First-principles data

* KAsSe2 [Cc, monoclinic]: optB86b-vdW theoretical least direct gap 1.48 eV
* KIn(TeO3)2 [Pnma, orthorhombic], using the r²SCAN-relaxed structure: r²SCAN with spin-orbit coupling theoretical least direct gap 3.34 eV
* CdSiP2 [I-42d, tetragonal]: r²SCAN0 theoretical least direct gap 2.79 eV [experiment: smallest direct gap = 2.75 eV (chalcopyrite, 300 K, A, B, C transitions unresolved, electroreflectance)]
* EuCdGeSe4 [Ama2, orthorhombic]: r²SCAN0 theoretical least direct gap 2.90 eV [experiment: band gap = 2.25 eV (orthorhombic)]
* Zn2MoO4(TeO3) [P2_1, monoclinic], using the r²SCAN-relaxed structure: G0W0 from r²SCAN theoretical least direct gap 5.75 eV
* β-GaS: r²SCAN theoretical least direct gap 2.33 eV [experiment: smallest direct gap = 3.1 eV (hexagonal layered)]
* H3PO4 [P2_1/c, monoclinic]: HSE theoretical least direct gap 7.85 eV
* zinc-blende CdS: DFT-LDA theoretical least direct gap 0.95 eV [experiment: band gap = 2.4 eV (sphalerite)]
* RuIn3 [P4_2/mnm, tetragonal], using the r²SCAN-relaxed structure: QSGW theoretical least direct gap 0.87 eV
* CsCl-type CsAu [Pm-3m, cubic], using the r²SCAN-relaxed structure: PBE0 theoretical least direct gap 2.39 eV
* BaV2O5(SeO3) [Pnma, orthorhombic], using the r²SCAN-relaxed structure: PBE0 theoretical least direct gap 4.08 eV [experiment: band gap = 2.13 eV (powder, UV-vis diffuse reflectance)]
* Na7Co2O6 [C2/c, monoclinic]: PBE0 theoretical least direct gap 3.22 eV
* δ-Y2S3 [P2_1/m, monoclinic], using the r²SCAN-relaxed structure: G0W0 from HSE06 theoretical least direct gap 3.07 eV [experiment: band gap = 2.58 eV (monoclinic)]
* Zn2GeO4 [R-3]: r²SCAN0 theoretical least direct gap 5.25 eV [experiment: band gap = 4.68 eV]
* NaAsS2 [P2_1/c, monoclinic]: B3LYP (remark: it relaxed far from the starting structure) theoretical least direct gap 2.39 eV [experiment: band gap = 2.23 eV]
* DyNiSb [F-43m, cubic]: GGA-PBEsol (remark: 4f levels left out) theoretical least direct gap 1.26 eV